Ti5Si3 [Pnma, orthorhombic] was studied in a learned potential, on a structure that the potential relaxed and DFT didn't, where its volume of the MLFF-optimized structure without DFT optimization equals 15.57 Å³/atom, its energy of formation ΔE_f from a machine-learned interatomic potential at the geometry optimized with that potential rather than DFT equals -0.647 eV per atom and its ML-potential decomposition energy (negative if stable, structure relaxed by the potential and not by DFT) equals 83 meV atom⁻¹. Experimentally, Ti5Si3 (P63/mcm) has a volume of 15.57 Å³/atom (diffraction) and a formation enthalpy of -579.8 kJ/mol (298 K). Within r2SCAN+rVV10, NbAs3O3 [P-1, triclinic] (no spin) is found to have a V/N of 16.8 Å³/atom. ScBe2B12 [Fm-3m, cubic] was studied in DFT (r2SCAN), where its modulus of elasticity in shear equals 97 GPa and its Young's modulus equals 254 GPa. The (110) surface plane of half-Heusler MgCuSb was studied in DFT (r2SCAN), where its electron work function equals 3.92 eV. FeMoO4 [P-421m, tetragonal] was studied in r2SCAN+U, where its modulus of elasticity in shear equals 100 GPa and its Young's modulus equals 260 GPa. Within r2SCAN+rVV10, Zn2GaO3(NO3) [P21/c, monoclinic] is found to have a formation energy of -1.29 eV per atom. Within r2SCAN+rVV10, Fr4HgSb2 [R-3m, rhombohedral] is found to have a bulk modulus of 12 GPa. Within the learned potential PET-MAD, at its own relaxed structure and not DFT's, Sn5W8O22 [P63/m, hexagonal] is found to have a mean atomic volume of the MLFF-optimized structure of 13.66 Å³/atom, a MLIP formation energy (MLIP-relaxed structures) of -1.957 eV per atom and a MLIP energy above competing phases (MLIP-relaxed structures) of 27 meV atom⁻¹. Ni3NbO6 [P-1] was studied in r2SCAN+U, where its net magnetic moment μ equals 0.00 μB per atom. Within DFT (r2SCAN), the (102) surface plane of MnGaAl2As4 [I-42m, tetragonal] is found to have an electron work function of 5.23 eV. ordered In0.5Al0.5F2 [P4/mbm, tetragonal] was studied in r2SCAN+rVV10, where its density equals 4.49 g/cc, its ΔE vs. competing phases equals 43 meV atom⁻¹ and its atomization energy per atom equals 4.85 eV per atom. Within DFT (r2SCAN), Ca2Sc2O5 [C2/m, monoclinic] is found to have a density of 3.74 g/cc, a ΔE vs. competing phases of 45 meV atom⁻¹ and an atomization energy per atom of 6.48 eV per atom. Within DFT (r2SCAN), Co2PdBi2 [I4/mmm, tetragonal] is found to have a maximum local moment m_max of 1.87 μB, a magnetization of 0.42 T, an absolute spin polarisation at the Fermi level of 37 % and an energy of the lowest non-ferromagnetic order relative to the ferromagnetic state of 7 meV per magnetic atom. PtMoO5 [P-1, triclinic] was studied in r2SCAN+rVV10, where its formation energy equals -1.46 eV per atom. Ta6Nb5Ir [Immm] was studied in DFT (r2SCAN), where its bulk modulus equals 206 GPa. Within DFT (r2SCAN), ZnTiN2 [Pna21] is found to have a density of 4.90 g/cc, a ΔE vs. competing phases of -57 meV atom⁻¹ and an atomization energy per atom of 5.00 eV per atom. Within DFT (r2SCAN), CoNiIr3In2 [Cm, monoclinic] is found to have a net magnetic moment μ of 0.42 μB per atom. Within DFT (r2SCAN), Sc2ZrSnO6 [P1] is found to have a formation energy of -3.22 eV per atom. LiCo4CuSi2 [P4/mmm, tetragonal] was studied in DFT (r2SCAN), where its bulk modulus equals 168 GPa. LiMnN [P4/nmm, tetragonal] was studied in DFT (r2SCAN), where its modulus of elasticity in shear equals 48 GPa and its Young's modulus equals 124 GPa. WS2 [P-6m2] was studied in r2SCAN+rVV10, where its net magnetic moment μ equals 0.00 μB per atom. Within hybrid DFT (HSE06), AgCd2AlO4 [I-42m, tetragonal] is found to have a computed smallest direct gap of 1.78 eV and a computed band gap with SOC of 1.34 eV. Th2ScCPO2 [R3m, rhombohedral] was studied in hybrid DFT (HSE06), where its computed VBM–CBM gap equals 1.06 eV. Within r2SCAN+rVV10, Ag2TaNbTe5 [Fmmm] is found to have a density of 7.84 g/cc, a ΔE vs. competing phases of 281 meV atom⁻¹, an atomization energy per atom of 3.85 eV per atom and a D(E_F) of 0.54 per eV per atom.